{"compound": "AuGaO2", "space_group": "#99", "method": "DFT (r2SCAN)", "average Fermi velocity [10⁵ m/s]": 2.196}
{"compound": "δ-titanium hydride", "space_group": "#225", "method": "DFT (LDA)", "density of states within about 0.2 eV of the Fermi energy [states/eV per atom]": 0.558, "average Fermi velocity [10⁵ m/s]": 1.960}
{"compound": "D03-ordered triiron aluminide", "system": "at 5 GPa", "measured": "Fe3Al (Fm-3m) at ambient pressure: saturation moment per atom 1.3 μB", "method": "DFT (r2SCAN)", "net magnetic moment μ [μB/atom]": 1.79}
{"compound": "In2Ga2AlP5", "space_group": "#160", "system": "-2.4% biaxial strain in the (0001) plane", "method": "DFT (r2SCAN)", "atomic volume [Å³ per atom]": 21.6}
{"compound": "Cd4S3Te", "space_group": "#156", "method": "Stillinger-Weber (force field)", "atomic volume [Å³ per atom]": 26.9}
{"compound": "ZrNb2WN4", "space_group": "Cm", "method": "DFT (PBEsol)", "remark": "doubtful: it includes the strain energy of another functional's geometry", "heat of formation [eV/atom]": -1.10}
{"compound": "AlB2-type ZrB2", "space_group": "P6/mmm", "method": "DFT (PBEsol)", "remark": "without LO-TO splitting", "highest optical phonon frequency at Γ [cm-1]": 787}
{"compound": "Si4GeC2Sn", "space_group": "#6", "system": "+4.5% biaxial strain in the (100) plane, other dimensions held", "method": "DFT (PBEsol)", "mean NN distance [Å]": 2.017, "shortest center-to-vertex distance in the Sn coordination polyhedron [Å]": 2.253, "longest Sn–X distance (X = first-shell neighbor) [Å]": 2.253}
{"compound": "PbNiCl4", "space_group": "#12", "system": "-1.5% biaxial strain in the (100) plane", "method": "DFT (PBE)", "net magnetic moment μ [μB/atom]": 0.33}
{"compound": "PbCdS2", "space_group": "#166", "system": "on the lattice of PbCdSe2", "method": "DFT (PBE)", "mean NN distance [Å]": 2.941, "mean distance between the sulfur site and the 6 closest atoms [Å]": 2.991}
{"compound": "Sr2ZnS3", "space_group": "#62", "system": "-2.4% biaxial strain in the (001) plane", "method": "PET-OMAD-S (machine-learned potential)", "atomic volume [Å³ per atom]": 22.1}
{"compound": "W2MoS4Se2", "space_group": "#156", "system": "-2% uniaxial strain along [0001]", "method": "GFN1-xTB (tight binding)", "hole effective mass (harmonic mean over directions) [m0]": 0.599, "E_strained − E_unstrained [meV per atom]": 1.796, "axial stress under uniaxial loading (tensile positive) [GPa]": -1.715}
{"compound": "BiSbS3", "space_group": "C2", "method": "WC", "atomic volume [Å³ per atom]": 23.8}
{"compound": "beta-lutetium borate", "system": "+1% biaxial strain in the (0001) plane", "method": "PBE+D3(BJ)", "CBM effective mass [m0]": 0.45}
{"compound": "CsLaAl2Ge2", "space_group": "#25", "method": "DFT (PBEsol)", "remark": "doubtful: it includes the strain energy of another functional's geometry", "heat of formation [eV/atom]": -0.25}
{"compound": "FeNiTi2O6", "space_group": "#146", "system": "-1% biaxial strain in the (0001) plane", "method": "DFT (PBE)", "a [Å]": 5.041, "c-axis lattice parameter [Å]": 14.10, "ρ [g/cm3]": 4.919, "mean NN distance [Å]": 1.920, "shortest center-to-vertex distance in the Ni coordination polyhedron [Å]": 2.062, "longest Ni–X distance (X = first-shell neighbor) [Å]": 2.123}
{"compound": "SnPbGe2", "space_group": "#31", "system": "-3% biaxial strain in the (001) plane", "method": "DFT (PBEsol)", "density of states within about 0.2 eV of the Fermi energy [states/eV per atom]": 0.117, "E_strained − E_unstrained [meV per atom]": 11.93, "average in-plane normal stress (+ tensile, − compressive) [GPa]": -2.225}
{"compound": "NbWO4", "space_group": "#119", "method": "MS2", "atomic volume [Å³ per atom]": 11.3}
{"compound": "H3Cu2O3Cl", "space_group": "#166", "method": "DFT (PBEsol)", "density of states within about 0.4 eV of the Fermi energy [states/eV per atom]": 0.417}
{"compound": "rock-salt cesium chloride", "measured": "CsCl (CsCl type, Pm-3m): band gap 8.3 eV (mostly low-temperature values)", "method": "GLLB-SC", "calculated VBM–CBM gap [eV]": 9.33}
{"compound": "Mo3Co", "space_group": "#123", "method": "PET-OMat-S (machine-learned potential)", "bulk modulus B_0 [GPa]": 230}
{"compound": "AlBN2", "space_group": "#160", "system": "at 5 GPa", "method": "DFT (PBEsol)", "atomic volume [Å³ per atom]": 8.0}
{"compound": "RuCoSnAl", "space_group": "#99", "system": "+1% biaxial strain in the (001) plane", "method": "DFT (PBE)", "density of states within about 0.2 eV of the Fermi energy [states/eV per atom]": 0.362, "spin polarization near the Fermi level [%]": 3.09, "max. atomic spin moment m_s [μ_B]": 0.521, "E_strained − E_unstrained [meV per atom]": 2.672, "average in-plane normal stress (+ tensile, − compressive) [GPa]": 2.965}
{"compound": "Heusler Ni2MnSn", "space_group": "#225", "system": "-2.25% biaxial strain in the (111) plane", "measured": "unstrained Ni2MnSn (Fm-3m): volume 13.91 Å³/atom (diffraction)", "method": "MACE-MPA-0 (machine-learned potential)", "atomic volume [Å³ per atom]": 13.6}
{"compound": "InAl3O6", "space_group": "R3", "system": "+1.5% biaxial strain in the (10-10) plane", "method": "DFT (PBEsol)", "calculated VBM–CBM gap [eV]": 3.50}
{"compound": "B2 ScAl", "space_group": "Pm-3m", "system": "-1.2% biaxial strain in the (001) plane", "method": "DFT (LDA)", "density of states within about 0.2 eV of the Fermi energy [states/eV per atom]": 0.394, "average Fermi velocity [10⁵ m/s]": 4.296, "E_strained − E_unstrained [meV per atom]": 1.031, "average in-plane normal stress (+ tensile, − compressive) [GPa]": -0.726}
{"compound": "anatase titanium dioxide", "space_group": "#141", "system": "at 4 GPa", "measured": "TiO2 (anatase, I41/amd) at ambient pressure: smallest direct gap 3.5 eV", "method": "hybrid DFT (HSE06)", "calculated lowest direct bandgap [eV]": 3.954}
{"compound": "CsCu2Cl3", "space_group": "#63", "system": "-0.8% biaxial strain in the (001) plane", "method": "DFT (r2SCAN)", "longest Cs–X distance (X = first-shell neighbor) [Å]": 3.633, "out-of-plane strain ε_⊥ for the (001) orientation [%]": 0.711}
{"compound": "NaLiNb2O6", "space_group": "#146", "system": "+1.6% biaxial strain in the (0001) plane", "method": "PET-OMAD-S+D3(BJ) (machine-learned potential)", "E_strained − E_unstrained [meV per atom]": 5.340, "average in-plane normal stress (+ tensile, − compressive) [GPa]": 4.599}
{"compound": "TaCu", "space_group": "R-3m", "method": "DFT (PBEsol)", "ρ [g/cm3]": 13.48, "mean NN distance [Å]": 2.760, "a [Å]": 2.760, "c-axis lattice parameter [Å]": 13.70, "mean distance between the tantalum site and the 12 closest atoms [Å]": 2.772}
{"compound": "wurtzite indium antimonide", "system": "+1% biaxial strain in the (0001) plane", "method": "AM05", "E_strained − E_unstrained [meV per atom]": 1.986, "average in-plane normal stress (+ tensile, − compressive) [GPa]": 0.870}
{"compound": "BaCd2P2", "space_group": "#164", "system": "-0.8% biaxial strain in the (0001) plane", "method": "DFT (PBE)", "remark": "doubtful", "CBM effective mass [m0]": 0.10}